Calculated properties

With SCAN, we obtain for monoclinic Sn<sub>2</sub>PbGeSe<sub>2</sub>Te<sub>2</sub> (Pm) ((001) biaxial strain, ε = +0.8%) a computed band gap E<sub>g</sub> of 0.42 eV. Calculations on orthorhombic YMoO<sub>3</sub> (Pnma) with MS-PBEl (remark: not the ground state) yield a magnetization M of 0.60 Bohr magnetons per atom. With r²SCAN+rVV10, we obtain for rhombohedral TiZrSnSe<sub>6</sub> (R3) a theoretical density of 5.405 g/cm³, an average distance from each atom to its closest neighbor of 2.607 Å, a lattice parameter a of 6.477 Å, a lattice parameter c of 18.56 Å and a mean bond length between the Ti site and its 6 nearest neighbours of 2.580 Å. With SOGGA, we obtain for monoclinic Ba<sub>2</sub>MgZnAl (Cm) an atomic volume of 30.1 Å3/atom. With LDA, we obtain for tetragonal LaRuGeN (P4/nmm) a D(E) averaged from about 0.2 eV below to about 0.2 eV above E<sub>F</sub> of 0.406 states/eV per atom. Calculations on monoclinic ZnN<sub>6</sub> (P2<sub>1</sub>/c) ((100) biaxial strain, ε = +1.5%) with optB86b-vdW yield a computed minimum direct band gap of 3.857 eV. With PET-OMAD-S (machine-learned potential), we obtain for CaF2 (Fm-3m) (-0.75% uniaxial strain along [111]) an atomic volume of 13.2 Å3/atom. When unstrained CaF2 (Fm-3m) is measured, the volume is 13.59 Å³/atom (298 K, diffraction). Calculations on MgMoN2 (P63/mmc) (+1.5% biaxial strain in the (10-10) plane) with vdW-DF3-opt1 (remark: without LO-TO splitting) yield a highest phonon wavenumber at q = 0 (without LO–TO splitting) of 754 cm⁻¹. Calculations on trigonal InAl<sub>5</sub>N<sub>6</sub> (P31m) with HSE06 yield a computed minimum direct band gap of 4.397 eV. With r²SCAN, we obtain for Cu2CdGeSeTe3 (Cm) (+1.5% biaxial strain in the (001) plane) a maximum first-shell Te–neighbour separation r<sub>max</sub> of 2.871 Å and an ε<sub>⊥</sub> (normal to the (001) plane) of -1.898 %. Calculations on rhombohedral thorium(IV) nitride (R-3m) with r²SCAN yield an atomic volume of 17.0 Å3/atom. In experiments on it, the volume is 16.94 Å³/atom (diffraction). Calculations on monoclinic BaGeAs<sub>2</sub>O<sub>8</sub> (C2/m) ((001) biaxial strain, ε = +1%) with PBEsol yield a ΔE vs. the undeformed cell of 1.524 meV/atom and an average in-plane normal stress (+ tensile, − compressive) of 1.729 GPa. With Tersoff (force field), we obtain for zincblende SiGe (+0.5% [110] uniaxial strain) an atomic volume of 21.3 Å3/atom. With HSE06, we obtain for orthorhombic MgHg<sub>3</sub>O<sub>4</sub> (Cmmm) a computed band gap E<sub>g</sub> of 0.00 eV. Calculations on trigonal KYTe<sub>2</sub> (P-3m1) with r²SCAN yield an atomic volume of 36.2 Å3/atom. Calculations on orthorhombic Mg<sub>3</sub>Hf<sub>2</sub>ZrPd<sub>6</sub> (Immm) with r²SCAN yield an atomic volume of 17.1 Å3/atom. With rSCAN, we obtain for cubic TiCo<sub>3</sub>B (Pm-3m) an atomic volume of 10.6 Å3/atom. With PBEsol, we obtain for trigonal HgMg<sub>3</sub>Se<sub>3</sub>Te (P3m1) ((11-20) biaxial strain, ε = -2.4%) (remark: without LO-TO splitting) a highest phonon wavenumber at q = 0 (without LO–TO splitting) of 285 cm⁻¹. With DD-r²SCANH+SOC, we obtain for PbCu2O2 (I41/amd) a computed band gap E<sub>g</sub> of 1.42 eV. Experimentally, PbCu2O2 (C2/c) has a band gap of 1.7 eV (powder, optical measurement). Calculations on orthorhombic Ca<sub>3</sub>MgO<sub>4</sub> (Cmmm) (+0.8% [001] uniaxial strain) with r²SCAN+D3(BJ) (remark: without LO-TO splitting) yield a highest phonon wavenumber at q = 0 (without LO–TO splitting) of 542 cm⁻¹. With LDA, we obtain for tetragonal BaCaSi<sub>4</sub> (I-4m2) an atomic volume of 21.8 Å3/atom. With rVV10, we obtain for triclinic GaBrI<sub>2</sub> (P-1) an effective mass of electrons of 0.88 m_e. Calculations on monoclinic Cs<sub>4</sub>Ca<sub>2</sub>Te<sub>3</sub>S (Cm) (strained +1.5% in shear between [001] and [010]) with r²SCAN yield a computed band gap E<sub>g</sub> of 2.74 eV. Calculations on Zn4Si3GeN8 (P1) (at 1.5 GPa) with HSE06 yield a computed minimum direct band gap of 4.684 eV.